Simulation summary

compound & space group & case & theory & remark & result & lab value \\
\hline
intermetallic Mn₂VSn & Fm3̄m, #225 & - & PBEsol & - & largest atomic moment 0.74 μB; magnetisation 0.21 T; size of the spin polarisation at Fermi level 87 % & - \\
GaAsO₄ (gallium(III) arsenate) & I4₁md, #109 & - & PBE & - & net moment 0.00 μB per atom & - \\
TaTlB₂O₆ & Pmn2₁, #31 & - & HSE06 & - & calculated band gap 5.01 eV & - \\
Ra₅O₃F₆ & Cm, #8 & - & r2SCAN+rVV10 & - & volume 20.7 Å³ per atom & - \\
samarium yttrium molybdenum telluride (Sm₃Y₃MoTe₂) & P6̄2m, #189 & - & r2SCAN & 4f moments left out; the magnetic order is undecided & largest atomic moment 0.19 μB; magnetisation 0.05 T; size of the spin polarisation at Fermi level 11 %; lead of parallel spins over the best other order 2 meV per magnetic atom & - \\
TlBO₂ (thallium(I) metaborate) & P6̄m2, #187 & - & r2SCAN & - & calculated band gap 2.62 eV & - \\
intermetallic YTaOs₂ & Fm3̄m, #225 & - & PBE & - & volume 17.7 Å³ per atom & - \\
BiF3 & Fm-3m & compare: structure & PBE & - & volume in PBE 12.11 Å³ per atom; formation energy in PBE -2.148 eV per atom & volume 12.09 Å³/atom (295 K, diffraction), formation enthalpy -904 kJ/mol (cubic) \\
rubidium strontium lead telluride (Rb₂Sr₂PbTe) & P4mm, #99 & - & HSE06 & - & calculated band gap 0.26 eV & - \\
RbFePdF6 & F-43m & transition: Curie & PBE+U linear response & - & Curie-Weiss temperature by linear response -419 K; magnon bandwidth by linear response 208 meV; spin-wave stiffness by linear response 733 meV Å² & - \\
PbPoS₃ & Pnma, #62 & - & r2SCAN+rVV10 & - & energy of formation -0.32 eV per atom & - \\
ytterbium magnesium carbide (YbMgC₃) & C2/m, #12 & - & r2SCAN & - & calculated band gap 0.00 eV & - \\